[r2SCAN] double perovskite NaLa₂IrO₆: calculated band gap = 0.20 eV
[G0W0 with spin-orbit coupling] ordered In₀.₂₅Al₀.₇₅As (P4̄3m): calculated band gap = 2.35 eV
[HSE06] sodium strontium ruthenium oxide NaSr₃RuO₆ (R3̄c): calculated band gap = 2.93 eV
[HSE06] Ruddlesden–Popper Ca₃Mn₂O₇ (Cmc2₁): calculated band gap = 2.69 eV [experiment: band gap = 1.29 eV (polycrystal, 295 K, diffuse reflectance)]